DFT results

* cubic Sc3ZnN (Pm-3m, No. 221): PBEsol cell volume per atom 16.5 Å³ per atom
* cubic Co4MnFe3 (Im-3m, No. 229): PET-OMat-S (machine-learned potential) cell volume per atom 11.6 Å³ per atom
* Cs2Na3LiAsP (Pm): LDA cell volume per atom 28.7 Å³ per atom
* Al3AsSb2 (I-4m2): r²SCAN+rVV10 cell volume per atom 27.0 Å³ per atom
* hexagonal AuAl (P-6m2, No. 187): PBEsol cell volume per atom 18.3 Å³ per atom
* orthorhombic Cu2GeSe3 (Imm2), +1% biaxial strain in the (010) plane: r2SCAN cell volume per atom 21.8 Å³ per atom; vs measured: unstrained Cu2GeSe3 (Cc): volume = 21.48 Å³/atom (293 K, diffraction)
* orthorhombic MgTi2O5 (Cmcm, No. 63): PET-OMat-S (machine-learned potential) cell volume per atom 13.5 Å³ per atom; vs measured: volume = 11.37 Å³/atom (diffraction)
* BaHfN2O8 (C2/m): PBEsol cell volume per atom 12.9 Å³ per atom
* Ti2NbAl2 (Amm2): r2SCAN cell volume per atom 16.6 Å³ per atom
* orthorhombic CuSn4 (Ccce, No. 68), under uniaxial strain of +2% in the [010] direction: HSE06 cell volume per atom 24.3 Å³ per atom
* triclinic Mg6S2Te3Se (P1, No. 1): HISS cell volume per atom 28.2 Å³ per atom
* tetragonal Ta8AlGaGe2 (P422, No. 89), -2.4% (001) biaxial strain: HISS+SOC cell volume per atom 16.2 Å³ per atom
* HgO (P3221), +3% biaxial strain in the (11-20) plane: r²SCAN+D3(BJ) cell volume per atom 16.8 Å³ per atom; vs measured: unstrained HgO (Imm2): volume = 16.13 Å³/atom (diffraction)
* trigonal ZrAs2O6F2 (P-3m1, No. 164): HSE06+D3 cell volume per atom 15.5 Å³ per atom
* orthorhombic Ag2PbSiS2Se2 (Fmm2, No. 42): LDA cell volume per atom 23.6 Å³ per atom
* SrScPt2Zn (I-4m2): HISS cell volume per atom 21.4 Å³ per atom